Computed values

## sodium tetrahydridogallate in Cmcm, #63
DFT (r2SCAN) results
volume: 13.0 Å³/atom
experiment: volume 13.32 Å³/atom (diffraction)